compound	space group	system	theory	remark	result	measured
WMoS$_{4}$	P-6m2, hexagonal	biaxially strained by +2% in the (0001) plane	PBE+D3(BJ)	-	ε$_{zz}$ (z normal to the (0001) plane) -0.662 %	-
NbMoN$_{2}$	P-3m1, trigonal	-2% uniaxial strain parallel to [0001]	GGA-PBEsol	-	⟨ε$_{⊥}$⟩ 0.525 %	-
Ti$_{2}$CoNiGe$_{2}$	Pmn2$_{1}$, orthorhombic	biaxially strained by +2.4% in the (001) plane	GGA-PBE	-	lattice constant a 3.856 Å; length of lattice vector b 6.405 Å; cell parameter along the c axis 6.968 Å; ρ 6.921 g cm⁻³; mean nearest-neighbor separation 2.470 Å; d$_{min}$(Co–first shell) 2.379 Å	-
CSi$_{3}$O$_{8}$	Cmmm, orthorhombic	-	GGA-PBE	-	conduction-band effective mass 0.51 m0	-
Co$_{3}$Zn$_{2}$C	P4$_{3}$32, cubic	-	GGA-PBE	-	lattice constant a 6.296 Å	-
B2 CoAl	Pm-3m	-	GGA-PBEsol	-	volume per atom 11.2 Å³/atom	-
Ga$_{2}$NP	P-6m2, hexagonal	lattice parameters set to Al$_{2}$NP values	r2SCAN+D3(BJ)	-	mean nearest-neighbor separation 2.070 Å; average distance from the Ga site to its 3 nearest neighbors 2.070 Å	-
TiNbRu$_{2}$	Fm-3m, cubic	-	r2SCAN meta-GGA	doubtful	density of states within about 0.2 eV of the Fermi energy 0.751 states/eV per atom	-
defect chalcopyrite cadmium indium selenide	-	+3.6% biaxial (100) strain at constant perpendicular cell length	PET-OMAD-S (machine-learned potential)	-	strain energy E$_{s}$ 13.10 meV per atom; mean in-plane stress (negative in compression) 1.904 GPa	-
Sn$_{3}$SiO$_{8}$	R-3, rhombohedral	+2.4% biaxial (0001) strain at constant perpendicular cell length	mBJ	doubtful	directional harmonic mean hole mass ⟨1/m$_{h}$*⟩⁻¹ 2.376 m0	-
HfZr$_{4}$O$_{10}$	R-3m, rhombohedral	-	GGA-PBEsol	-	volume per atom 10.8 Å³/atom	-
WMoO$_{6}$	P4mm, tetragonal	biaxially strained by -1.5% in the (001) plane	SCAN	-	calculated bandgap 0.42 eV	-
Li$_{2}$TaAsO$_{6}$	P4/m, tetragonal	-	GGA-PBE	-	bulk modulus B 163 GPa	-
Al$_{2}$PAs	Pmn2$_{1}$, orthorhombic	biaxially strained by -0.8% in the (001) plane	GW (G₀W₀@PBE)	-	calculated bandgap 2.43 eV	-
Mn6Cu2CO	P4/mmm	-	GGA-PBE	doubtful	formation energy from the elements -0.06 eV per atom	-
karrooite (MgTi2O5)	Cmcm	-	BLYP	-	formation energy from the elements -3.25 eV per atom	formation enthalpy -2509 kJ/mol (298 K, NIST-JANAF thermochemical tables)
MgCdCu$_{4}$Si$_{2}$Se$_{8}$	Pm, monoclinic	biaxially strained by +2% in the (001) plane	GGA-PBEsol	-	strain energy E$_{s}$ 5.823 meV per atom; mean in-plane stress (negative in compression) 2.167 GPa	-
zirconium chloride	P2/c, monoclinic	P = 8 GPa	GLLB-SC	-	conduction-band effective mass 1.08 m0	-
InGa3S4	P3m1	-	PET-MAD-S 1.6+D3(BJ) (machine-learned potential)	-	bulk modulus B 38 GPa	-
MgZnNBr	R3m, rhombohedral	P = 1.5 GPa	PBE+D3(BJ)	-	directional harmonic mean hole mass ⟨1/m$_{h}$*⟩⁻¹ 0.676 m0	-
RuCoSi$_{2}$	P2$_{1}$, monoclinic	-	DFT-LDA	doubtful: it includes the strain energy of another functional's geometry	formation energy from the elements -0.67 eV per atom	-
cubic antiperovskite Mn$_{3}$ZnC	-	-	GGA-PBE	-	volume per atom 11.6 Å³/atom	-
ReMoO6	P4mm	+3% uniaxial strain along [100]	GGA-PBEsol	doubtful	strain energy E$_{s}$ 8.022 meV per atom	-
Sc2AgSiN4	P-6m2	-	PET-MAD-S 1.6 (machine-learned potential)	-	formation energy from the elements -0.90 eV per atom	-
cubic AlLaO$_{3}$	-	+3% [110] uniaxial strain, lateral dimensions fixed	r2SCAN+D3(BJ)-ATM+SOC	-	directional harmonic mean hole mass ⟨1/m$_{h}$*⟩⁻¹ 0.948 m0; strain energy E$_{s}$ 12.08 meV per atom; uniaxial stress (tension positive) 11.56 GPa	-
Ba$_{3}$CaV$_{2}$O$_{9}$	P6$_{3}$/mmc, hexagonal	-	r2SCAN meta-GGA	-	net magnetization 0.00 μ_B/atom	-
YSc$_{2}$InN$_{4}$	I4/mmm, tetragonal	-	GGA-PBEsol	-	conduction-band effective mass 0.30 m0	-
YSc4N5	Immm	-1% biaxial strain in the (100) plane	GGA-PBE	-	calculated bandgap 0.00 eV	-
PtSn$_{4}$	Ccce, orthorhombic	-	GGA-PBEsol	-	density of states within about 0.2 eV of the Fermi energy 0.316 states/eV per atom	-
BaSnP$_{2}$O$_{8}$	P-3m1, trigonal	-	PET-OMat-S (machine-learned potential)	-	frequency of the lowest Γ-point optical mode (negative values denote imaginary frequencies) -110.2 1/cm	-
Fe$_{9}$NiPtPd	Pm, monoclinic	-	GGA-PBEsol	-	average distance from the Ni site to its 8 nearest neighbors 2.458 Å	-
InAsS4	-	sheet	r2SCAN+D3(BJ)	-	work function Φ 6.35 eV	-